Task: estimate the LDA result for a two-dimensional crystal of skippenite (Bi₂Se₂Te) (2-layer-thick film).
Answer: electron affinity 5.10 eV

Task: estimate the AM05 result for a rock-salt MgS(0 0 1) slab (15.5 Å thick film).
Answer: electron affinity 2.61 eV

Task: estimate the PBE+D3 result for a Cd₂SSe(1 1 0) slab (P4/mmm, No. 123) (5.5 Å thick film).
Answer: electron affinity 4.56 eV

Task: estimate the r2SCAN+D3(BJ) result for a sheet of Cd3Br4Cl2 (P-1) (2 layers).
Answer: electron affinity 3.85 eV

Task: estimate the r2SCAN result for a two-dimensional crystal of Al₄TeSeS₂ (remark: doubtful).
Answer: electron affinity 3.78 eV

Q: What does TPSS give for a Cd₂SeTe(11-20) slab (P3m1, No. 156) (8.9 Å thick film)?
A: The electron affinity is 3.93 eV.

Q: What does HSE06@PBE give for the (10-10) surface of MgZn5O6 (P31m) (14.8 Å film)?
A: The electron affinity is 4.66 eV.

Q: What does PBE give for a ZnSiN₂(11-20) slab (R3m, No. 160) (4.6 Å thick film)?
A: The electron affinity is 4.51 eV.

Q: What does PBE+D3(BJ) give for a sheet of Ga4SeS3 (Cm) (2 layers) (remark: doubtful)?
A: The electron affinity is 4.17 eV.

Q: What does PBEsol give for a wurtzite ZnTe(10-10) slab (P6₃mc, No. 186) (3.7 Å thick film)?
A: The electron affinity is 3.17 eV.
Measurements on ZnTe (cubic, F-43m) find an electron affinity of 3.5 eV.

Q: What does PBE give for a β-Ga₂O₃(1 0 0) slab (11.9 Å thick film)?
A: The electron affinity is 4.83 eV.
Measurements on it find an electron affinity of 4 eV (single crystal, (100) face, photoemission spectroscopy).

Q: What does HSE06@PBE give for an α-cristobalite GeO₂(0 0 1) slab (7.2 Å thick film)?
A: The electron affinity is 5.23 eV.

Task: estimate the HSE06@PBE result for an In₅GaP₆(10-10) slab (P31m, No. 157) (6.2 Å thick film).
Answer: electron affinity 4.00 eV

Q: What does PBE+rVV10L give for a two-dimensional crystal of brucite MgH₂O₂ (3-layer-thick film)?
A: The electron affinity is 1.13 eV.

Task: estimate the LDA result for a two-dimensional crystal of Cr₃AlO₄Cl₄.
Answer: electron affinity 4.99 eV

Task: estimate the r2SCAN result for a B₃SbAs₂(0 1 0) slab (Imm2, No. 44) (15.7 Å thick film).
Answer: electron affinity 4.69 eV

Q: What does PBE+D3(BJ) give for a two-dimensional crystal of Hf₂ZrSe₆ (P-31m, No. 162) (2-layer-thick film)?
A: The electron affinity is 5.11 eV.

Q: What does HSE03 give for a two-dimensional crystal of Zr₃TiSe₈ (Pmm2, No. 25) (2-layer-thick film) (remark: doubtful)?
A: The electron affinity is 5.24 eV.

Task: estimate the r2SCAN result for the (110) surface of half-Heusler YNiBi (F-43m) (9.0 Å film).
Answer: electron affinity 3.44 eV

Q: What does PBE give for a BeZn₂S₂Te(0 1 0) slab (Imm2, No. 44) (7.8 Å thick film)?
A: The electron affinity is 3.33 eV.

Q: What does r2SCAN give for a slab cut parallel to the (110) plane of SiS₂ (ca. 10 Å thick)?
A: The electron affinity is 4.26 eV.

Q: What does LDA give for a sheet of Ga8TeSe3S4 (remark: doubtful)?
A: The electron affinity is 4.16 eV.

Q: What does LDA give for a TiWO₅(1 0 0) slab (Pmn2₁, No. 31) (7.6 Å thick film)?
A: The electron affinity is 5.08 eV.

Task: estimate the PBEsol result for a SrCl₂(1 0 0) slab (Pnnm, No. 58) (16.5 Å thick film).
Answer: electron affinity 2.52 eV

Q: What does PBE give for a Zn-for-Ga substitution (site 1 of 4) in a sheet of In₂Ga₄SeS₅ (site fraction 1/12)?
A: The electron affinity is 5.63 eV.

Task: estimate the PBE result for the (110) surface of ZnO (F-43m) (6.5 Å film).
Answer: electron affinity 4.65 eV
As measured, ZnO (P63mc) has an electron affinity of 4.5 eV.

Q: What does HSE06@PBE give for the (111) surface of K2PdCl6 (Fm-3m) (5.7 Å film)?
A: The electron affinity is 5.17 eV.

Task: estimate the PBE result for the (11-20) surface of Zn2STe (P3m1) (4.0 Å film).
Answer: electron affinity 2.59 eV

Q: What does PBE+D3(BJ) give for a two-dimensional crystal of Ga₂SeS (P6₃mc, No. 186) (1L) (remark: doubtful)?
A: The electron affinity is 3.97 eV.

Task: estimate the PBEsol result for the (0001) surface of corundum-type In2O3 (R-3c) (7.3 Å film).
Answer: electron affinity 5.17 eV
Experiment gives In2O3 (Ia-3) an electron affinity of 4.45 eV.

Task: estimate the PBEsol result for the (0 0 1) surface of molybdomenite (PbSeO₃) (6.4 Å thick film).
Answer: electron affinity 2.22 eV

Q: What does HSE06 give for an Al₄As₃Sb(11-20) slab (R3m, No. 160) (10.4 Å thick film)?
A: The electron affinity is 4.29 eV.